- Co<sub>2</sub>Fe<sub>3</sub>Pd<sub>7</sub> in P-4m2, tetragonal: DFT-PBEsol atomic volume 13 Å³/atom
- MoReSe<sub>4</sub> in P-6m2, hexagonal, pressurized to 1.5 GPa: DFT-r2SCAN density of states within about 0.2 eV of the Fermi energy 0.500 states/eV per atom
- CsI<sub>2</sub>Tl in P4/mmm, tetragonal: GW (G0W0@PBE) calculated smallest direct gap 4.202 eV
- AlLa<sub>2</sub>O<sub>6</sub>Sc in P4/mmm, tetragonal: DFT-PBE formation energy from the elements -3.3 eV atom⁻¹
- VHfCN in R3m, +1% uniaxial strain along [1-100]: DFT-PBEsol density of states within about 0.2 eV of the Fermi energy 0.448 states/eV per atom, Fermi-surface average of v<sub>F</sub> 4.041 10⁵ m/s, strain energy E<sub>s</sub> 1.368 meV atom⁻¹, uniaxial stress σ (positive in tension) 4.442 GPa
- HO<sub>2</sub>Sc in Cmc2<sub>1</sub>, orthorhombic: r2SCAN+D3(BJ) atomic volume 10 Å³/atom
- Cl<sub>6</sub>GeZn, 2D form, at the lattice parameters of ZnGeBr<sub>6</sub>: PBE0@PBE electron affinity 5.0 eV
- wurtzite cadmium(II) sulfide in P6<sub>3</sub>mc, hexagonal, biaxial ε<sub>∥</sub> = +2%, (0001) plane: DFT-PBE (remark: without LO-TO splitting) top zone-centre optical mode 274 cm^-1 [observed: CdS (F-43m): highest zone-centre phonon 246 cm⁻¹ (film, 4.1 nm, 100 K, in situ resonant Raman)]
- MgAg₂SiTe₄ in I4̄, tetragonal: DFT-PBEsol calculated density 5.322 g/cm3, mean NN distance 2.623 Å, a-axis lattice constant 6.281 Å, lattice parameter c 12.31 Å, Te-site bond distance averaged over the first neighbor shell 2.541 Å
- Fe2MnNi in P2/m, on the lattice of Fe2PtNi: DFT-PBE mean NN distance 2.602 Å, average Mn-site bond length (12 nearest neighbors) 2.625 Å
- Ag<sub>6</sub>BiSbSe<sub>6</sub> in R3, rhombohedral: TPSS calculated E<sub>g</sub> 0.7 eV
- Co<sub>7</sub>Ge<sub>6</sub>Ti<sub>4</sub> in Im-3m, cubic: DFT (LDA) calculated E<sub>g</sub> 0.0 eV
- Ir<sub>8</sub>Nb<sub>3</sub>Ti in P-4m2, tetragonal: DFT-PBE density of states within about 0.4 eV of the Fermi energy 1.241 states/eV per atom
- InGa5P6 in Cm: PET-OMat-S+D3(BJ) (machine-learned potential) atomic volume 21 Å³/atom
- Fe<sub>4</sub>O<sub>5</sub> in Cmcm, orthorhombic: LDA+U density of states within about 0.4 eV of the Fermi energy 0.239 states/eV per atom, spin polarisation of the electronic states near the Fermi level -92.42 %, highest spin moment of any atom 3.805 μ_B
- BrCo<sub>2</sub>P in P-6m2, hexagonal, biaxial ε<sub>∥</sub> = -1.5%, (0001) plane: DFT-PBE calculated E<sub>g</sub> 0.0 eV
- RbBiF<sub>6</sub> (rubidium hexafluorobismuthate) in R-3, rhombohedral: SevenNet-l3i5 (machine-learned potential) atomic volume 19 Å³/atom [observed: volume 16.93 Å³/atom (diffraction)]
- BSc<sub>3</sub>Sn in Pm-3m, cubic, -1% [111] uniaxial strain: DFT (LDA) lowest zone-center optical phonon frequency (negative if imaginary) 129.1 cm^-1
- LaNb<sub>2</sub>O<sub>8</sub>Y in C2, monoclinic, biaxial ε<sub>∥</sub> = +4.5%, (010) plane: HSE06@PBE calculated smallest direct gap 5.526 eV
- Bi<sub>2</sub>SeTe<sub>2</sub>, 2D form: DFT-HSE06 calculated smallest direct gap 1.677 eV
- SrRu2PbO6 in P4/mmm, at 2 GPa: DFT-r2SCAN atomic volume 12 Å³/atom
- HfO<sub>4</sub>Ti in Cmmm, orthorhombic: DFT-PBEsol lowest zone-center optical phonon frequency (negative if imaginary) -157.4 cm^-1, average electronic part of the relative permittivity 6.221, long-wavelength refractive index n<sub>∞</sub> averaged over polarisation directions 2.494 [observed: HfO4Ti (orthorhombic, Pbcn): refractive index 2.2 (film, at 550 nm, annealed, XPS Hf:Ti 0.38:0.62)]
- Cu<sub>4</sub>Ni<sub>3</sub>O<sub>8</sub>V in R-3m, rhombohedral: PBE+U atomic volume 10 Å³/atom
- TlBr (thallous bromide), 2D form: DFT-PBE (remark: without LO-TO splitting) top zone-centre optical mode 105 cm^-1